First-principles data

## tetragonal Ca5Hg3 in I4/mcm, tetragonal
r2SCAN results
volume: 30.7 Å³ per atom
experiment: volume = 30.81 Å³/atom (diffraction)

## tetragonal YRu2P2 in I4/mmm, tetragonal
r2SCAN results
volume: 15.6 Å³ per atom

## tetragonal BaSrCd in I4mm, tetragonal
r2SCAN results
volume: 43.7 Å³ per atom

## monoclinic CuAuI2 in C2/m, monoclinic
r2SCAN+rVV10 results
volume: 30.4 Å³ per atom

## InGa2Se3 in P1
r2SCAN+rVV10 results
volume: 26.1 Å³ per atom

## Cs2BeGeSe4 in Fddd
r2SCAN+rVV10 results
volume: 31.9 Å³ per atom

## rhombohedral PbMo2S4 in R-3m, rhombohedral
r2SCAN results
volume: 21.3 Å³ per atom

## orthorhombic HfTaMo in Imma, orthorhombic
PBEsol results
volume: 18.4 Å³ per atom

## orthorhombic KTl in Cmce, orthorhombic
r2SCAN results
volume: 40.1 Å³ per atom

## LiLaGeSe4 in Ama2
r2SCAN+rVV10 results
volume: 25.4 Å³ per atom

## cubic LuRh3B in Pm-3m, cubic
r2SCAN+rVV10 results
volume: 14.1 Å³ per atom
experiment: volume = 14.16 Å³/atom (diffraction)

## NaVO2(OH)2 in C2
r2SCAN results
volume: 11.6 Å³ per atom

## orthorhombic Zn2AlAsSe2 in Imm2, orthorhombic
r2SCAN+rVV10 results
volume: 22.5 Å³ per atom

## hexagonal La(CN2)F in P63/mmc, hexagonal
r2SCAN results
volume: 15.5 Å³ per atom

## chalcopyrite BeCN2
HSE06 results
volume: 6.0 Å³ per atom

## tetragonal Lu4RuTe2 in I4/mcm, tetragonal
r2SCAN+rVV10 results
volume: 27.1 Å³ per atom